DFT results

| Compound | Space group | Case | Functional | Remark | Result | measured |
|---|---|---|---|---|---|---|
| PtNiGe | I-4m2 | - | DFT (PBE) | - | calculated E_gap 0.00 eV | - |
| BaCu2As2 | I4/mmm | (101) surface, 11.8 Å film | DFT (PBEsol) | - | density of states within about 0.2 eV of the Fermi energy 0.445 states/eV per atom | - |
| Pb6S3SeTe2 | C2/m, #12 | - | HSE06 hybrid DFT | - | calculated lowest direct band-gap energy E_dir 1.013 eV | - |
| Al2NP | P3m1, #156 | aluminum-site mercury (3-fold site), ε_biaxial = -0.5%, strain plane (0001) in the ordered-cell basis, doping level 1/18 | PBE+D3 | doubtful: it includes the strain energy of another functional's geometry | substitutional energy 1.92 eV | - |
| RuNiGe2 | Pmn21, #31 | (010) surface, 17.0 Å thick | DFT (PBE) | - | average nearest-neighbor distance 2.421 Å; distance between the top and bottom atomic planes of the slab 15.99 Å; minimum interatomic distance 2.394 Å | - |
| LiNiOS | R3m, #160 | (11-20) surface, 9.1 Å thick | DFT (PBEsol) | - | γ_surf 0.85 J/m² | - |
| Hg2Zn3TeS2Se2 | Pm | - | DFT (PBE) | - | E_form -0.42 eV per atom | - |
| LuPd3 | Pm-3m | (111) surface, 9.3 Å film | rev-vdW-DF2 | - | calculated E_gap 0.00 eV | bulk LuPd3 (Pm-3m): band gap = 0 eV (a metal, no gap) |
| SnSi4C5 | R3m, #160 | silicon-site antimony (site 2 of 4), 1 in every 12 substituted | HSE06 hybrid DFT | - | calculated HOMO-LUMO gap 0.000 eV | - |
| HfZrSe4 | R-3m, #166 | - | DFT (PBEsol) | - | density of states within about 0.4 eV of the Fermi energy 0.362 states/eV per atom | - |
| Ta2Pt2S5ClSe2 | P3m1, #156 | two widely spaced dopants | PBE+D3(BJ) | doubtful: the cells may differ in a second way, such as a distortion that only some of them made, so their differences needn't come from the stated change | density of states within about 0.4 eV of the Fermi energy 0.382 states/eV per atom | - |
| Na6S5O | P3 | Sr substituting for Na (9-fold site), 1 in 18 | DFT (PBEsol) | doubtful | total spin moment per cell 0.332 μ_B; largest local spin magnetic moment μ_spin 0.039 μ_B | - |